Computed values

| Compound | Space group | System | Method | Result | measured |
|---|---|---|---|---|---|
| Mg$_{5}$Zr$_{4}$ | I4/mmm | - | EAM (force field) | elastic constant C44 53.10 GPa; Poisson's ratio (Hill average) 0.345; longitudinal speed of sound in a polycrystal 5.362 km/s; transverse speed of sound in a polycrystal 2.607 km/s; elastic Debye temperature 311.6 K | - |
| As$_{3}$H$_{4}$MnNS$_{6}$ | R3 | under biaxial strain of +2.25% in the (0001) plane, other dimensions fixed | HSE06 | theoretical band gap 3.10 eV | unstrained As3H4MnNS6 (R3): band gap = 2.08 eV (optical absorption edge) |
| In2Al5P5Sb2 | R3m | +3% uniaxial strain along [11-20], other dimensions held | HSE06 | mean distance to the nearest neighbour 2.472 Å; shortest distance from P to its first shell of neighbours 2.367 Å; longest distance from P to its first shell of neighbours 2.577 Å | - |
| C$_{2}$TaZr | P$\bar{3}$m1 | - | PET-OMat-S (machine-learned potential) | formation energy -0.79 eV per atom | - |
| NiPd2In3 | P3m1 | - | PBEsol | density of states within about 0.2 eV of the Fermi level 0.516 states/eV per atom | - |
| Pb6STe5 | C2/m | +2% biaxial strain in the (010) plane | GFN1-xTB (tight binding) | energy relative to the unstrained cell 11.50 meV/atom; mean in-plane stress, positive in tension 3.122 GPa | - |
| Sr2UMnO6 | Fm-3m | - | SevenNet-l3i5 (machine-learned potential) | longitudinal speed of sound in a polycrystal 4.942 km/s; transverse speed of sound in a polycrystal 2.526 km/s; elastic Debye temperature 343.1 K | - |
| ScCoC | P42/mmc | spins alternating (100) planes | WC | density of states within about 0.4 eV of the Fermi level 0.644 states/eV per atom | - |